Calculated properties

1. CuGeLu (space group P63mc, no. 186): PBEsol intrinsic resistivity at 300 K 21.7 μΩ cm
2. Ga5IrTa (space group P4/mmm, no. 123): HSE06 atomic volume 16.4 Å^3/atom
3. GeLuS (space group P4/nmm, no. 129): PBEsol intrinsic resistivity at 300 K 18.8 μΩ cm
4. ordered Mg0.25Zn0.75Te (space group P-43m, no. 215): r2SCAN volumetric mass density 5.081 g/cm^3, nearest-neighbor distance averaged over all atoms 2.675 Å, unit cell dimension a 6.204 Å, avg. NN distance at the Te site (4 neighbors) 2.687 Å
5. Ge2HfNi2Pd (space group P4mm, no. 99), biaxial ε∥ = +1%, (001) plane: PBEsol intrinsic resistivity at 300 K 64.4 μΩ cm
6. NbP2 (niobium diphosphide) (space group C2/m, no. 12), biaxial ε∥ = +0.5%, (001) plane: PET-OMat-S (machine-learned potential) strain-induced change in total energy 0.654 meV atom⁻¹, mean in-plane stress (negative in compression) 1.279 GPa
7. CdS2Sn (space group R-3m, no. 166): N12 atomic volume 21.9 Å^3/atom
8. AlBrHgS (space group P3m1, no. 156), at the lattice parameters of HgAlSCl: vdW-DF3-opt2 theoretical Eg^dir 2.048 eV
9. Al2RuZr (space group F-43m, no. 216): PET-MAD-S 1.6 (machine-learned potential) (remark: without LO-TO splitting) highest phonon wavenumber at q = 0 (without LO–TO splitting) 330 cm-1
10. ZnZr3 (space group Pmm2, no. 25): rev-vdW-DF2 (remark: doubtful: the average over energy may be far from the value at the Fermi level itself, and can even change the other way) average DOS within approximately ±0.2 eV of the Fermi level 1.067 states/eV per atom
11. AsGeK (space group P3m1, no. 156): SCAN+rVV10 E_form -0.37 eV per atom
12. KRhF6 (space group R-3): PBEsol+SOC average DOS within approximately ±0.2 eV of the Fermi level 0.761 states/eV per atom, maximum spin magnetic moment on a single atom 1.138 Bohr magnetons, largest magnitude of the atomic orbital moment μL 0.206 Bohr magnetons
13. Cu3Ga3Se8Si (space group P-4, no. 81): PBEsol E_form -0.45 eV per atom
14. LaAgPdAu (space group Pmmm), on the lattice of LaRhPdAu: TPSS average DOS within approximately ±0.2 eV of the Fermi level 0.737 states/eV per atom, ⟨vF⟩ 3.928 10⁵ m/s
15. CaZn2PI3 (space group Pm): evGW0@r²SCAN theoretical Eg^dir 4.158 eV
16. t-zirconia: r2SCAN atomic volume 11.3 Å^3/atom; vs experimental value: volume 11.16 Å³/atom (diffraction)
17. C4SiTa2W (space group P3m1, no. 156): MACE-MPA-0 (machine-learned potential) shear modulus (VRH average) 53.50 GPa, Young's modulus (Voigt–Reuss–Hill average) 147.1 GPa, C11 271.5 GPa, C12 144.9 GPa, C13 162.7 GPa, C33 285.4 GPa
18. KLiHgF6 (space group P312): HSEsol atomic volume 15.9 Å^3/atom
19. NNb3P3Ta (space group Cm, no. 8): r2SCAN atomic volume 14.6 Å^3/atom
20. PbSnTe2 (space group R3m, no. 160), -2.4% strain applied along the [1-100] axis: PBEsol atomic volume 32.6 Å^3/atom
21. Ba3O6Rh (space group C2/m, no. 12): r2SCAN (remark: not the ground state) softest optical mode frequency at q = 0 (negative if unstable) 72.69 cm-1
22. Si4GeSn3 (space group Pmm2): MACE-MPA-0 (machine-learned potential) ΘD (elastic) 259.6 K
23. ScHfCu4 (space group P4/mmm), on the lattice of ScHfAu4: PBEsol average DOS within approximately ±0.2 eV of the Fermi level 0.446 states/eV per atom, free-carrier plasma energy averaged over all directions 3.291 eV, in-plane Drude plasma frequency 3.718 eV, direction-averaged ρλ 21.10 10⁻¹⁶ Ω m², basal-plane ρλ 16.06 10⁻¹⁶ Ω m²
24. Sn3ZnSeTe3 (space group Amm2): PBEsol atomic volume 29.2 Å^3/atom
25. Hf2PtS8Zr (space group C2/m, no. 12): PBEsol E_form -1.22 eV per atom
26. Cs2GeS3 (space group C2/m, no. 12): HSE06 theoretical E_gap 3.55 eV
27. HfSe (space group I41md, no. 109): MS-B86bl atomic volume 19.1 Å^3/atom
28. Ca2MgTe3 (space group Immm): PBEsol mean electronic dielectric constant ε∞ 7.475, orientationally averaged refractive index in the long-wavelength limit 2.734
29. monoclinic arsenic triselenide, biaxial ε∥ = +2.25%, (010) plane: rVV10 softest optical mode frequency at q = 0 (negative if unstable) 16.19 cm-1
30. Ag3Cu2La (space group P6/mmm, no. 191): HSE06 (remark: without LO-TO splitting) highest phonon wavenumber at q = 0 (without LO–TO splitting) 212 cm-1
31. BaSnF6 (space group Fm-3m): HSE06+BSE Eb (lowest direct exciton) 3.324 eV, energy of the lowest optically active exciton 5.634 eV, index of refraction at 589 nm (excitons included) 1.423
32. Ba2CuIn (space group Fm-3m): HSE06 softest optical mode frequency at q = 0 (negative if unstable) 35.77 cm-1